DFT (LDA) run on r-boron nitride, nanosheet, 4 layers (remark: doubtful) finished: ionization potential = 6.1 eV
MACE-MPA-0+D3(BJ) (machine-learned potential) run on aluminum phosphate [I4̄] finished: volume = 15 Å³/atom [experimental value: AlPO4 (P3121): volume = 12.86 Å³/atom (diffraction)]
HSE03 run on MgI₂O₆ [P2₁] finished: computed largest gap near EF = 4.537 eV, computed highest occupied to lowest unoccupied eigenvalue gap = 4.537 eV
DFT-r2SCAN run on rutile titanium dioxide(110) surface [P4₂/mnm], 6.4 Å film finished: E_vac − E_CBM = 5.0 eV [experimental value: TiO2 (rutile, P42/mnm): electron affinity = 3.9 eV (approximate)]
SevenNet-l3i5 (machine-learned potential) run on α-cristobalite silica(001) surface, 10.3 Å film finished: surface energy γ = 1.9 J m-2 [experimental value: SiO2 (amorphous): mean surface energy = 0.259 J/m² (296 K, surface enthalpy, dried precipitated silica gel, heat of solution calorimetry)]
DFT-PBE run on Ta₃Al₅ [P4/mmm], silicon at the aluminum position (SiAl) (next to 6 Al and 6 Ta), 1 in 20 finished: unit-cell edge length a = 3.973 Å, unit-cell edge length c = 8.284 Å, avg. dopant–NN distance (12 neighbors) = 2.836 Å, atomic volume change ΔΩ/Ω0 = -0.534 %
vdW-DF-cx run on YNbPd, (110)-oriented film, about 9 Å thick finished: E_vac − EF = 3.5 eV
DFT-r2SCAN run on CuZnSe2 [R3m] finished: D(E) averaged from about 0.2 eV below to about 0.2 eV above EF = 0.469 states/eV per atom, ⟨vF⟩ = 4.609 10⁵ m/s
DFT-PBE run on yttrium niobate [F222] finished: volume = 15 Å³/atom [experimental value: YNbO4 (C2/c): volume = 12.36 Å³/atom (diffraction)]
DFT-PBE run on CoCu [C2/m], (100) surface, 16.4 Å film finished: D(E) averaged from about 0.2 eV below to about 0.2 eV above EF = 0.882 states/eV per atom, spin polarization ratio near the Fermi energy = -60.85 %, largest single-site spin moment (m_max) = 1.713 μ_B
DFT-HSE06 run on MoSe2, neutral Se vacancy in a sheet, 36-atom cell finished: computed largest gap near EF = 1.673 eV, computed highest occupied to lowest unoccupied eigenvalue gap = 1.673 eV
DFT-PBEsol run on Hf₂ZrNb₂S₁₀, nanosheet finished: D(E) averaged from about 0.4 eV below to about 0.4 eV above EF = 0.307 states/eV per atom